| Compound | Symmetry | System | Method | Remark | Calculated band-gap energy [eV] | measured |
|---|---|---|---|---|---|---|
| Pb2SiGe2 | Cm | on the lattice of Sn2SiGe2 | HSE06 | - | 0.0 | - |
| tetragonal Ga$_{4}$AsPSb$_{2}$ | I-4, #82 | +0.5% axial strain in the [100] direction | r2SCAN-L | - | 0.7 | - |
| NaLiTe | P42/mmc | - | HSE06 | - | 3.3 | - |
| rhombohedral Al$_{2}$In$_{3}$P$_{4}$Sb | R3m, #160 | - | HSE03 | doubtful: the gap is so narrow that the bands may be crossed or inverted | 0.1 | - |
| orthorhombic AlHf$_{2}$Si$_{2}$ | Immm, #71 | (010)-plane biaxial strain: +1.6%, cell clamped out of plane | r2SCAN | - | 0.0 | - |
| orthorhombic AlIn$_{3}$P$_{2}$Sb$_{2}$ | Cmm2, #35 | with the lattice vectors of In$_{3}$AlP$_{2}$As$_{2}$ | rev-vdW-DF2 | - | 0.5 | - |
| Pb4S3Se | P4/mmm | - | r2SCANh | - | 0.9 | - |
| TiNbCN | Pmm2 | - | PBEsol+DMFT | - | 0.0 | - |
| orthorhombic Al$_{3}$Ga$_{2}$N$_{5}$ | Imm2, #44 | P = 15 GPa | PBEsol | - | 3.2 | Al0.6Ga0.4N (alloy, wurtzite, P63mc): band gap = 4.72 eV (film, 295 K, optical transmission) |
| rhombohedral CdS | R3m, #160 | - | LDA | - | 0.8 | CdS (P63mc): band gap = 2.53 eV (298 K) |
| orthorhombic PdPtTa$_{2}$ | Cmmm, #65 | - | HSEsol | - | 0.0 | - |
| orthorhombic BN | Fmm2, #42 | - | DD-PBE0 | - | 5.3 | BN (hexagonal, P63/mmc): band gap = 6.4 eV (approximate) |
| rhombohedral GaHf$_{2}$O | R3m, #160 | - | HSE06 | - | 0.0 | - |
| Cs2Na2OIBr | I4mm, no. 107 | - | evGW0@PBEsol | - | 3.2 | - |
| monoclinic VScO$_{4}$ | P2/c, #13 | P = 3 GPa | HSE06 | - | 3.4 | VScO4 (I41/amd) at ambient pressure: optical gap = 3.49 eV (77 K, lowest band of the luminescence excitation spectrum) |
| monoclinic Hf$_{2}$GeS$_{4}$Se$_{2}$ | Cm, #8 | - | HSE06+D3(BJ) | - | 0.9 | - |
| Ta2NbSi | Ama2 | +1% biaxial strain in the (010) plane | HSE06 | - | 0.0 | - |
| monoclinic AlScN$_{2}$ | C2/m, #12 | - | LDA | - | 0.6 | - |
| Rb2Cs2ThO4 | C2/m | - | HSE06 | - | 2.9 | - |
| MoN2 | P-6m2 | -2% biaxial strain in the (0001) plane | rVV10 | - | 0.9 | - |
| tetragonal TlCs$_{4}$I$_{4}$Cl | I4, #79 | +1.6% [100] uniaxial strain, lateral dimensions fixed | PBEsol | - | 3.7 | - |
| Rb2NaCdF6 | Fm-3m | - | r2SCAN | - | 0.0 | - |
| orthorhombic TlK$_{2}$Cl$_{3}$ | Immm, #71 | (100)-plane biaxial strain: +1.5% | SCAN | - | 4.3 | - |
| monoclinic Zn$_{2}$SnMgTe$_{4}$ | C2/m, #12 | with the lattice vectors of CdSnZn$_{2}$Te$_{4}$ | PBEsol | - | 0.0 | - |